Calculated properties

[LDA] Ni2SnGe3 (space group Pn-3m, cubic): ΔH_mix relative to NiSn2 (Fm-3m) and NiGe2 (Fm-3m) = 45.72 meV per atom
[BLYP] BaClBr (space group P4/nmm), on the lattice of SrClBr: theoretical band gap = 5.11 eV
[optPBE-vdW] PbCd5Se6 (space group R3, rhombohedral): ΔHf = -0.55 eV/atom
[r2SCAN+D3(BJ)] LaPd4Zn (space group F-43m, cubic): density of states N(E) averaged over approximately EF ± 0.2 eV = 0.381 states/eV per atom
[HSE] SrMgZnGa2 (space group I-4m2, tetragonal), -0.75% biaxial strain in the (110) plane: theoretical band gap = 0.00 eV
[HSE] CdGa4Bi4O (space group R3m): ΔHf = -0.18 eV/atom
[GGA-PBEsol] Hf2MnRh (space group P4/mmm, tetragonal): density of states N(E) averaged over approximately EF ± 0.2 eV = 0.302 states/eV per atom, Fermi-surface average of vF = 3.867 10⁵ m/s, Hill shear modulus = 79.92 GPa, E_Hill = 210.5 GPa, elastic stiffness constant C11 = 326.8 GPa, elastic stiffness constant C12 = 121.3 GPa
[HSE] CsCd2GaSe4 (space group I-42m) (remark: doubtful: a reported test of magnetic order or of stability may not show what is said of it): theoretical band gap = 1.08 eV
[LDA] trinickel silicide (space group I4/mmm, tetragonal): density of states N(E) averaged over approximately EF ± 0.2 eV = 0.615 states/eV per atom, Fermi-surface average of vF = 3.759 10⁵ m/s
[r²SCAN] Hf3ZrRh2 (space group P4/mmm, tetragonal): ρab (phonon-limited, 300 K) = 28.89 μΩ·cm, e-ph resistivity at 300 K (I ∥ c) = 65.41 μΩ·cm, electron-phonon interaction constant lambda = 0.535, mean free path of electrons at 300 K = 4.149 nm
[r²SCAN] Si2CGe (space group P3m1), +0.8% biaxial strain in the (0001) plane: ρ(300 K) = 84.8 μΩ·cm
[mBJ] SrCaLaTaO6 (space group Cm, monoclinic): electron effective mass m* = 1.89 m₀
[HSE] In3Ga3AlP7 (space group R3m, rhombohedral): theoretical band gap = 1.71 eV
[HSE] triiron silicide (space group Fm-3m, cubic), -2.4% uniaxial strain along [110]: magnetic moment = 2.04 μ_B/atom; vs lab value: unstrained Fe3Si (Fm-3m): saturation moment per atom = 1.2 μB (saturation magnetization)
[r²SCAN] Ti2MoSi6 (space group C222, orthorhombic): mean atomic volume = 13.7 A^3/atom
[GGA-PBEsol] Ca2ZnN2 (space group C2/m, monoclinic): lowest zone-centre optic mode frequency (negative when imaginary) = 111.0 1/cm, Tr(κL)/3 at 300 K = 5.231 W/m-K, average lattice thermal conductivity of the isotopically pure crystal at 300 K = 5.317 W/m-K
[r2SCAN+rVV10] Ti5Nb (space group P-62m, hexagonal): mean atomic volume = 17.4 A^3/atom
[MS2] Na2HgSiS4 (space group I-42m, tetragonal): orientationally averaged effective hole mass (harmonic average) = 1.397 m₀
[r²SCAN] In3Al2P5 (space group R3m, rhombohedral): theoretical band gap = 1.57 eV; vs lab value: In3Al2P5 (alloy, P63mc): band gap = 2.23 eV (nanostructure, 300 K, photoluminescence)
[r²SCAN] TaNb2Ti2N5 (space group P3m1, trigonal), on the lattice of TaNb2V2N5: density of states N(E) averaged over approximately EF ± 0.2 eV = 0.452 states/eV per atom
[LDA] Sr2SeTe (space group R-3m, rhombohedral): relative energy vs. the P4/mmm polymorph = -26.83 meV per atom
[BEEF-vdW] TiV2 (space group Cmmm): mean atomic volume = 14.7 A^3/atom
[GGA-PBEsol] Zr2Cu2GeSiAs2 (space group P-4m2): elastic stiffness constant C33 = 190.6 GPa, elastic stiffness constant C44 = 85.01 GPa, νH = 0.248, polycrystalline longitudinal sound velocity = 5.800 km s⁻¹, vt (polycrystal) = 3.357 km s⁻¹, θD^el = 440.9 K
[r²SCAN] B5N2P2As (space group Imm2, orthorhombic) (remark: without LO-TO splitting): top zone-centre optical mode = 933 1/cm
[r²SCAN] Ti6SiAs (space group Pm-3, cubic): calculated density = 5.203 g/cm3, mean NN distance = 2.546 Å, unit cell dimension a = 4.994 Å, avg. NN distance at the Ti site (14 neighbors) = 2.902 Å
[r2SCAN+D3(BJ)-ATM] Rb2Li2MgZnSe4 (space group C222, orthorhombic) (remark: without LO-TO splitting): top zone-centre optical mode = 432 1/cm
[GGA-PBEsol] CsNaO (space group P4/nmm) (remark: without LO-TO splitting): top zone-centre optical mode = 321 1/cm
[GGA-PBEsol] ReIr3 (space group P6_3/mmc, hexagonal) (remark: doubtful): density of states N(E) averaged over approximately EF ± 0.2 eV = 0.779 states/eV per atom
[vdW-DF3-opt1] Na2NbO3F (space group I4mm, tetragonal): mean atomic volume = 13.2 A^3/atom
[HSE] TaGaF6 (space group Fm-3m, cubic): mean atomic volume = 24.0 A^3/atom
[r²SCAN] Fr2BaSrF6 (space group Fm-3m, cubic), +2% biaxial strain in the (111) plane: total energy per atom referenced to zero strain = 2.815 meV per atom, average of the two in-plane principal stresses (tension taken as positive) = 0.956 GPa
[GGA-PBEsol] Ag2Au2SnPbO4 (space group C2, monoclinic), +1% biaxial strain in the (001) plane: theoretical band gap = 0.49 eV